Simulation summary

* Sn5HfSr4O16 (Cm, #8): r2SCANh volume per atom 15.4 Å³ per atom
* Y5AsTe4 (R-3m, #166): r2SCAN+rVV10 volume per atom 28.0 Å³ per atom
* Rh2Ca2As (Fdd2, #43): r2SCAN+rVV10 volume per atom 20.4 Å³ per atom
* NiKIO6 (P312, #149): r2SCAN+U volume per atom 14.3 Å³ per atom
* Sr3BiN (P63/mmc): r²SCAN volume per atom 29.7 Å³ per atom
* AlZnBS4 (I-4, #82): r2SCAN+rVV10 volume per atom 18.5 Å³ per atom
* Pt7MnN16 (R-3, #148): r²SCAN volume per atom 9.3 Å³ per atom
* Ga2CuTe4 (I-4, #82): r2SCAN+rVV10 volume per atom 28.6 Å³ per atom
* CoMn3Si4 (R3, #146), NSP calculation: r²SCAN volume per atom 11.0 Å³ per atom
* TiW2Re (Immm): r²SCAN volume per atom 15.5 Å³ per atom
* Sr6ScCrB6O18 (R-3, #148): HSE volume per atom 12.0 Å³ per atom
* GeAs4Te7 (P-3m1, #164): r2SCAN+rVV10 volume per atom 27.8 Å³ per atom
* AlCr2C MAX phase (P63/mmc, #194): LDA volume per atom 10.5 Å³ per atom
* Zr7RhBa16O32 (P4/mmm, #123): r2SCAN0 volume per atom 16.5 Å³ per atom
* Ga2NiGd (Cmmm, #65): r²SCAN volume per atom 18.1 Å³ per atom
* Nd2TeS2 (Pnma): r2SCAN+rVV10 volume per atom 26.3 Å³ per atom; vs experiment: Nd2TeS2 (P-3m1): volume 28.33 Å³/atom (diffraction)